Calculations on KCd2As2 (space group P-3m1) with r²SCAN yield a density of 4.96 g/cm³, an energy above competing phases of 75 meV/atom, a cohesive energy of 2.09 eV/atom and a states at Fermi level of 0.58 per eV per atom.
With r2SCAN+rVV10, we obtain for KPdAs (space group #129) a volume of 24 Å³/atom.
With r²SCAN, we obtain for Li2SiO3 (space group C2221) a formation energy of -2.7 eV/atom. Experimentally, Li2SiO3 (Cmc21) has a formation enthalpy of -1648.5 kJ/mol (298 K).
Calculations on a neutral O vacancy in HgMoO4 (space group C2/c) with r²SCAN yield a change of the net moment by a vacancy of 0.00 μB.
With r²SCAN, we obtain for Pd<sub>3</sub>Bi (space group #51) a volume of 17 Å³/atom.
Calculations on NbCu<sub>2</sub>Si<sub>2</sub> (space group #139) with r²SCAN yield a volume of 14 Å³/atom.
With r²SCAN, we obtain for NpGeS (space group #59) a formation energy of -1.4 eV/atom.
With r2SCAN+rVV10, we obtain for Cs<sub>3</sub>ScICl<sub>5</sub> (space group #15) a hole self-trapping energy of 0.97 eV and a depth of the self-trapped hole's level of 2.14 eV.
Calculations on Al-doped Si with a doping level of 10^18 cm⁻³ and a growth temperature of 1000 °C with VASP (PBEsol with hybrid band edges) yield a log10 of the holes per cm³ of 17.93, an acceptor level of 0.0327 eV and a supersaturation of -0.377 eV.
Calculations on TiTa2Al2C4 (space group R-3m) with r²SCAN yield a density of 8.12 g/cm³, a cohesive energy of 7.01 eV/atom and a states at Fermi level of 0.248 per eV per atom.
Calculations on Al2O3: α-Al2O3 with 1 C and 1 H added, and 1 Al and 2 O removed, in charge state +2, structure 7e2789 with our DFT code (PBEsol) yield an energy from the start of -0.51 eV.
With GGA-PBEsol, we obtain for Ce<sub>4</sub>H(NH<sub>2</sub>)<sub>3</sub>N<sub>4</sub> (space group #6) a density of 5.75 g/cm³.
With r²SCAN, we obtain for Ac<sub>2</sub>ThN<sub>2</sub> (space group #164) (spin-paired calculation) a density of 9.63 g/cm³, a cohesive energy of 5.67 eV/atom and a states at Fermi level of 0.836 per eV per atom.
Calculations on Li<sub>2</sub>PbZrF<sub>8</sub> (space group #82) with HSE yield a theoretical least direct gap of 6.80 eV.
Calculations on SiO<sub>2</sub> with the LAU topology at 220 K and 3 bar (pure Kr) with our DFT code (PBE-D4) yield a barrier through the crystal of 6.97 RT and a log10 of the Henry constant in mmol/(g bar) of 3.18.
Calculations on a (001)-oriented TiGeSb surface (space group #129) with r²SCAN yield a work function of 4.7 eV.
With r2SCAN+rVV10, we obtain for a (110)-oriented zincblende ZnTe surface a semilocal ionisation energy of 5.36 eV and a semilocal electron affinity of 3.53 eV. In experiments on the (110) surface of ZnTe (F-43m), the ionisation energy is 5.75 eV ((110) face). In experiments on ZnTe (cubic, F-43m), the electron affinity is 3.5 eV.
With r2SCAN+U (on a learned potential's structures, which DFT didn't relax again where its forces were small, with any size correction from that potential's own relaxations), we obtain for CoO2H (space group R-3m) (ion: Cu, by: interstitial, directions: 1) a migration barrier for interstitial Cu of 0.23 eV.
Calculations on AlN: AlN with 1 C, 2 Sc and 1 H added, and 2 Al and 1 N removed, in charge state +1, structure 220cf9 with our DFT code (PBEsol) yield an energy from the start of -1.02 eV.
Calculations on Ba<sub>2</sub>MgF<sub>6</sub> (space group #139) with GGA-PBEsol yield a formation energy of -3.8 eV/atom.
Calculations on Tl<sub>3</sub>NbSe<sub>4</sub> (space group #217) with r2SCAN+rVV10 yield a density of 6.99 g/cm³, an energy above competing phases of -44 meV/atom and a cohesive energy of 3.76 eV/atom.
With our DFT code (r2SCAN), we obtain for Cu2O, doped with 10^15 cm⁻³ N and 10^20.7 cm⁻³ Ag, grown at 1100 °C with anion share 0 a log10 of the holes per cm³ of 20.53, an acceptor level of 0.160 eV, a log10 of the compensating charge per cm³ of 17.32 and a supersaturation of -0.00447 eV.
With r²SCAN, we obtain for Ni<sub>4</sub>GeSi (space group #62) a density of 8.11 g/cm³, an energy above competing phases of 9 meV/atom, a cohesive energy of 4.92 eV/atom and a states at Fermi level of 0.23 per eV per atom.
With r²SCAN, we obtain for Hg<sub>2</sub>PCl<sub>2</sub> (space group #14) a density of 6.83 g/cm³, an energy above competing phases of -20 meV/atom and a cohesive energy of 1.97 eV/atom.
Calculations on OsZn4 (space group P-3m1) with GGA-PBEsol yield a volume of 14 Å³/atom.
Calculations on a (001)-oriented CsPt<sub>5</sub>GaBi<sub>2</sub> surface (space group #123) (different surface termination) with r2SCAN+rVV10 yield a surface energy of 0.6 J/m2.
With B3LYP-D3(BJ) energies with OrbMol vibrations in transition-state theory, we obtain for SiMe(iPr)(NMe2)2, 240 °C a log10 of the selectivity for oxide of 9.09.
Calculations on beta-Li<sub>3</sub>PO<sub>4</sub> with r²SCAN yield an electronic permittivity by r2SCAN of 2.44.
Calculations on ZnO grown in a hydrogen ambient (10^0 bar, 1300 °C, anion share 1) with Li at a doping level of 10^20.3 cm⁻³ with VASP (PBEsol with hybrid band edges) (remark: hydrogen from H2 or its compound with the anion, whichever gives it the lower chemical potential) yield an acceptor level of 0.400 eV.
Calculations on ThAl2Si2 (space group P-3m1) with r²SCAN yield a net magnetic moment of 0.0 μB/atom.
Calculations on Na<sub>3</sub>ScF<sub>6</sub> (space group #146) with r²SCAN yield a shear modulus of 23 GPa and a Young's modulus of 59 GPa.
With r²SCAN, we obtain for the (001) surface of CeOs2B2 (space group I4/mmm) a surface energy of 1.4 J/m2.